Simulation summary

When the hafnium molybdenum nitride HfMoN2 [P-3m1] (+1.5% [1-100] uniaxial strain) is calculated with r²SCAN, the electronic density of states near the Fermi level (within about 0.2 eV) is 0.326 states/eV per atom. We ran PBEsol on ordered Mg0.4Zn0.6O [R3m] and found that its theoretical density is 4.556 g/cc, its average nearest-neighbor distance is 1.971 Å, its unit-cell parameter a is 3.232 Å, its lattice parameter c is 39.25 Å and its ⟨d⟩ from the O site to its 4 NNs is 1.974 Å. In the lab, unstrained MnTe (Fm-3m) shows a volume of 26.73 Å³/atom (diffraction). When manganese telluride [P6_3/mmc] (-1% [11-20] uniaxial strain) is calculated with MACE-MPA-0 (machine-learned potential) (remark: not the ground state), the average volume per atom is 23.9 Å³/atom. When ordered Ge0.375Si0.625 [Pmm2] is calculated with PBEsol, the unit-cell parameter a is 3.911 Å, the unit-cell parameter b is 3.915 Å, the lattice parameter c is 11.03 Å, the theoretical density is 3.524 g/cc, the average nearest-neighbor distance is 2.383 Å and the distance from silicon to the closest atom in its first coordination shell is 2.367 Å. We ran HSEsol on AlB3P4 [Pmm2] and found that its calculated minimum direct band gap is 0.808 eV. When wurtzite boron phosphide (-3% [11-20] uniaxial strain) is calculated with MACE-MPA-0 (machine-learned potential), the E_strained − E_unstrained is 9.155 meV/atom and the σ (uniaxial, tension positive) is -8.293 GPa. When the Ag-Au-Pd-In compound AgAuPd2In8 [P422] is calculated with PET-OMat-S (machine-learned potential), the average volume per atom is 22.1 Å³/atom. When the Ta-Mo-Li compound Ta2MoLi [Fm-3m] is calculated with PET-OMAD-S (machine-learned potential) (remark: without LO-TO splitting), the highest Γ-point phonon frequency is 468 cm⁻¹.